First-principles data

Formula & Symmetry & System & Theory & Remark & Result & expt. \\
\hline
alpha-gallium oxide & R$\bar{3}$c & hafnium-on-gallium substitution (HfGa), on 1 of 16 sublattice sites & HSE06 & - & calculated widest gap near the Fermi level 4.247 eV; calculated gap between filled and empty levels 0.000 eV & undoped Ga2O3 (α, corundum, R-3c): band gap 5.1 eV \\
PbCd3Se2Te2 & Pm & neutral Te-on-Pb antisite, 32-atom cell & PBEsol & doubtful & calculated widest gap near the Fermi level 0.482 eV & - \\
Hf3Zr2SSe9 & P3m1 & - & vdW-DF3-opt2 & - & calculated widest gap near the Fermi level 0.349 eV; calculated gap between filled and empty levels 0.349 eV & - \\
BaSrBiAt & R3m & calcium-on-strontium substitution (CaSr), on 1 of 7 sublattice sites & optB88-vdW & - & calculated widest gap near the Fermi level 0.805 eV; calculated gap between filled and empty levels 0.805 eV & - \\
In$_4$As$_3$Sb & P1 & neutral vacant indium site (VIn) (site 5 of 5), supercell of 32 atoms & HSE06 & - & calculated widest gap near the Fermi level 0.342 eV & - \\
CsFeI$_4$ (cesium tetraiodoferrate(III)) & P2$_1$/c & - & HSE06 & not the ground state & calculated widest gap near the Fermi level 2.056 eV; calculated gap between filled and empty levels 2.056 eV; largest spin moment on one atom 3.846 μB & - \\
Ga$_3$Al$_3$As$_4$Sb$_2$ & Pmm2 & - & HSE06 & - & calculated widest gap near the Fermi level 1.201 eV; calculated gap between filled and empty levels 1.201 eV & - \\
Ba$_3$VO$_5$ & I4/mcm & lanthanum-on-barium substitution (La$_\text{Ba}$) (10-fold site), on 1 of 12 sublattice sites & r2SCAN & doubtful & calculated widest gap near the Fermi level 2.116 eV; calculated gap between filled and empty levels 0.000 eV & - \\
Cd$_3$ZnS$_3$Se & Cm & copper-on-zinc substitution (CuZn), on 1 of 4 sublattice sites & HSE06 & - & calculated widest gap near the Fermi level 1.789 eV; calculated gap between filled and empty levels 0.000 eV & - \\
SrCuW$_2$O$_8$ & P$\bar{1}$ & - & HSE06 & doubtful & calculated widest gap near the Fermi level 3.130 eV & - \\
Cs2SnBr2Cl4 & I4/mmm & - & DD-r²SCANH & doubtful & calculated widest gap near the Fermi level 4.972 eV & - \\
Cs$_2$ZnPo$_2$ & C2/c & gallium-on-zinc substitution (GaZn), on 1 of 6 sublattice sites & HSE06 & - & calculated widest gap near the Fermi level 1.335 eV; calculated gap between filled and empty levels 0.482 eV; net spin moment of the cell 1 μB; largest spin moment on one atom 0.188 μB & - \\
geikielite (magnesium titanate) & R$\bar{3}$ & silver-on-titanium substitution (AgTi), on 1 of 8 sublattice sites & PBEsol & - & calculated widest gap near the Fermi level 1.987 eV; calculated gap between filled and empty levels 0.000 eV & undoped MgTiO3 (R-3): band gap 3.7 eV (298 K) \\
SrRhO$_6$At & P312 & neutral astatine self-interstitial (At$_\text{i}$), supercell of 27 atoms & HSE06 & - & calculated widest gap near the Fermi level 0.715 eV; calculated gap between filled and empty levels 0.000 eV & - \\
rutile GeO2 & P42/mnm & Rh substituting for Ge, 1 in 8 & DD-RSH-CAM & doubtful & calculated widest gap near the Fermi level 3.736 eV & undoped GeO2 (rutile, P42/mnm): band gap 4.6 eV \\
demicheleite-(Cl) (bismuth sulfochloride) & - & magnesium-on-bismuth substitution (MgBi), 12.5% Mg-doped & HSE06+D3(BJ) & - & calculated widest gap near the Fermi level 2.241 eV; calculated gap between filled and empty levels 0.000 eV & undoped BiSCl (Pnma): band gap 1.89 eV (experimental value quoted from Springer Materials) \\
zircon-type LuVO4 & I41/amd & - & AM05 & - & calculated widest gap near the Fermi level 2.909 eV; calculated gap between filled and empty levels 2.909 eV & band gap 3.8 eV (single crystal) \\
MgGa$_4$O$_7$ & C2/c & sodium-on-magnesium substitution (NaMg), on 1 of 4 sublattice sites & PBEsol & - & calculated widest gap near the Fermi level 2.535 eV; calculated gap between filled and empty levels 0.000 eV & - \\
Mg$_2$Cd$_5$S$_5$Se$_2$ & Cm & neutral vacant cadmium site (VCd) (site 5 of 5), supercell of 28 atoms & r2SCAN & - & calculated widest gap near the Fermi level 1.963 eV; calculated gap between filled and empty levels 0.000 eV & - \\
SnPtS$_2$Te$_2$ & Pm & - & HSE06+D3 & - & calculated widest gap near the Fermi level 0.545 eV; calculated gap between filled and empty levels 0.545 eV & - \\
α-zinc orthovanadate & - & mercury-on-zinc substitution (Hg$_\text{Zn}$) (site 2 of 2), on 1 of 6 sublattice sites & HSE06 & - & calculated widest gap near the Fermi level 4.006 eV; calculated gap between filled and empty levels 4.006 eV & undoped Zn3V2O8 (Cmce): band gap 2.96 eV (powder, UV-vis absorption edge with integrating sphere) \\
W$_3$MoSe$_3$Te$_5$ & Cm & neutral vacant tellurium site (VTe) (site 2 of 5), supercell of 24 atoms & r²SCAN0 & - & calculated widest gap near the Fermi level 1.404 eV; calculated gap between filled and empty levels 1.404 eV & - \\
LiScTi$_2$O$_6$ & Pmc2$_1$ & neutral vacant lithium site (VLi), supercell of 40 atoms & HSE06 & - & calculated widest gap near the Fermi level 2.444 eV; calculated gap between filled and empty levels 1.954 eV; net spin moment of the cell 1 μB; largest spin moment on one atom 0.462 μB & - \\
orthorhombic-II hafnium oxide & - & molybdenum-on-hafnium substitution (MoHf), on 1 of 8 sublattice sites & HSE06 & - & calculated widest gap near the Fermi level 2.905 eV; calculated gap between filled and empty levels 2.905 eV; net spin moment of the cell 2 μB; largest spin moment on one atom 1.230 μB & undoped HfO2 (phase not stated): band gap 5.68 eV \\
La2PbCl2 & P-3m1 & neutral Cl vacancy, 30-atom cell & DD-RSH-CAM & - & calculated widest gap near the Fermi level 0.275 eV; calculated gap between filled and empty levels 0.000 eV & - \\
Mn3CeBa4O12 & R-3m & N replacing O (6-fold site), 1 in 36 & HSE06 & not the ground state; doubtful & calculated widest gap near the Fermi level 2.692 eV; calculated gap between filled and empty levels 2.692 eV; net spin moment of the cell 26 μB; largest spin moment on one atom 2.935 μB & - \\
Al$_2$Te$_2$ClI & Cm & - & LDA & - & calculated widest gap near the Fermi level 1.663 eV; calculated gap between filled and empty levels 1.663 eV & - \\
MgO (magnesium oxide) & - & silver-on-magnesium substitution (AgMg), on 1 of 16 sublattice sites & HSE06 & - & calculated widest gap near the Fermi level 3.643 eV; calculated gap between filled and empty levels 0.539 eV; net spin moment of the cell 1 μB; largest spin moment on one atom 0.460 μB & undoped MgO (Fm-3m): band gap 7.8 eV (direct) \\
In$_2$Al$_3$As$_3$Sb$_2$ & Imm2 & phosphorus-on-antimony substitution (PSb) (next to 4 Al), on 1 of 10 sublattice sites & B3LYP & - & calculated widest gap near the Fermi level 1.482 eV; calculated gap between filled and empty levels 1.482 eV & - \\
orthorhombic lanthanum indate & - & rhenium-on-indium substitution (ReIn), on 1 of 8 sublattice sites & DD-RSH-CAM & - & calculated widest gap near the Fermi level 2.162 eV; calculated gap between filled and empty levels 1.953 eV; net spin moment of the cell 2 μB & - \\
ZnO (zinc oxide) & F$\bar{4}$3m & tellurium-on-oxygen substitution (TeO), on 1 of 16 sublattice sites & HSE12 & - & calculated widest gap near the Fermi level 2.016 eV; calculated gap between filled and empty levels 2.016 eV & undoped ZnO (zinc blende, F-43m): band gap 3.27 eV \\
Ag2CO3 & P21/m & Co substituting for C, 1 in 6 & HSE06 & doubtful: the moment doesn't fit the electron count, so bands are partly filled on this k-mesh & calculated widest gap near the Fermi level 1.496 eV; calculated gap between filled and empty levels 0.000 eV; net spin moment of the cell 4.167 μB; largest spin moment on one atom 2.898 μB & undoped Ag2CO3 (monoclinic, P21/m): band gap 2.5 eV \\